First-principles data

Q: What does r2SCAN give for LiCaAlF6 (LiCAF)?
A: The high-frequency dielectric constant is 2.00.

Q: What does r2SCAN give for La2CeO4Cl2 in I4/mmm?
A: The theoretical lowest direct bandgap is 2.39 eV.

Q: What does r2SCAN give for ThOs in Pm-3m?
A: The volume per atom is 22.6 Å³/atom.

Task: estimate the Boltzmann equation in PET-MAD, on a structure that the potential relaxed and DFT didn't result for BaY2S4 in Pnma (temperature: 300).
Answer: directionally averaged lattice contribution to the thermal conductivity at 300 K (MLFF + BTE) 3.17 W/m·K, lattice contribution to the thermal conductivity at 300 K, maximum over all directions (Boltzmann transport, machine-learnt potential) 4.91 W/m·K, lattice contribution to the thermal conductivity at 300 K, minimized over direction (Boltzmann equation, ML interatomic potential) 2.28 W/m·K, MLIP-based Boltzmann-transport lattice thermal conductivity anisotropy (highest/lowest direction) at 300 K 2.15, Tr(κL)/3 of the isotope-pure crystal at 300 K from the phonon Boltzmann equation with an ML interatomic potential 3.18 W/m·K and average phonon linewidth-to-frequency ratio at 300 K from the Boltzmann transport equation with a machine-learned interatomic potential 1.6 %

Task: estimate the r2SCAN result for Li5H4F in R3m (remark: without LO-TO splitting).
Answer: ω_max(Γ) 1144 1/cm

Q: What does r2SCAN give for LuPO4 in Cmcm?
A: The enthalpy of formation is -3.16 eV atom⁻¹.
Experimentally, LuPO4 (I41/amd) has a formation enthalpy of -1956 kJ/mol (powder, 298.15 K, oxide-melt solution calorimetry).

Task: estimate the RPBE result for ScCoSi2 in Cmcm (compare: mixture).
Answer: V0 (RPBE) 15.31 Å³/atom and energy of formation E_f at the RPBE level -0.654 eV atom⁻¹

Task: estimate the PBEsol result for NaAlSiO4 in I-4.
Answer: mass density 2.53 g cm⁻³
In the lab, NaAlSiO4 (carnegieite (triclinic)) shows a density of 2.51 g/cm³.

Task: estimate the PBEsol result for Cs2Sr2(CO3)3 in I213.
Answer: magnetization M 0.00 μB/atom

Task: estimate the r2SCAN result for ThPd2 in Cmcm.
Answer: lowest Drude plasma frequency in any crystal direction 3.09 eV, largest plasma energy ħω_p along any direction 4.83 eV, Fermi velocity (RMS average) 4.88 10⁵ m/s, product of bulk resistivity and electron mean free path 14.9 10⁻¹⁶ Ω m², ρλ along the best axis 11.5 10⁻¹⁶ Ω m² and ρλ along the worst axis 27.3 10⁻¹⁶ Ω m²

Q: What does r2SCAN give for SrGa2SbH2 in Cm?
A: The enthalpy of formation is -0.44 eV atom⁻¹.

Task: estimate the HSE06 result for TaMoSe3Cl in P3m1.
Answer: theoretical lowest direct bandgap 1.18 eV